Simulation summary

When cubic Li3Bi [Fm-3m, #225] is calculated with LDA, the average volume per atom is 17.7 Å³ per atom.

When YbNi2Si2 [I4/mmm, #139] is calculated with HSE12s, the average volume per atom is 15.1 Å³ per atom.

When SrAgO2 [P4/mmm, #123] (+0.8% [001] uniaxial strain) is calculated with PBEsol, the average volume per atom is 14.6 Å³ per atom.

When CaZn2P [Cm, #8] is calculated with PBEsol, the average volume per atom is 19.7 Å³ per atom.

When LaAlSeS [Pm] is calculated with TPSS, the average volume per atom is 23.0 Å³ per atom.

We ran vdW-DF-C09 on AgCuAl4 [P3m1, #156] and found that its average volume per atom is 15.6 Å³ per atom.

We ran PBEsol on Ti2GeO [R3m] and found that its average volume per atom is 12.5 Å³ per atom.

We ran r2SCAN on Rb2K2AuICl2 [P2/m, #10] and found that its average volume per atom is 38.8 Å³ per atom.

When CdS [P63mc, #186] (external pressure of 10 GPa) is calculated with Stillinger-Weber (force field), the average volume per atom is 21.7 Å³ per atom. As measured, CdS (F-43m) at ambient pressure has a volume of 24.81 Å³/atom (diffraction).

When PtTiCuAl3 [Pmm2, #25] is calculated with HISS, the average volume per atom is 16.8 Å³ per atom.

When CsRb3I8 [Cm] is calculated with vdW-DF3-opt2, the average volume per atom is 50.5 Å³ per atom.

When KYO2 [P63/mmc, #194] is calculated with PBEsol, the average volume per atom is 15.7 Å³ per atom.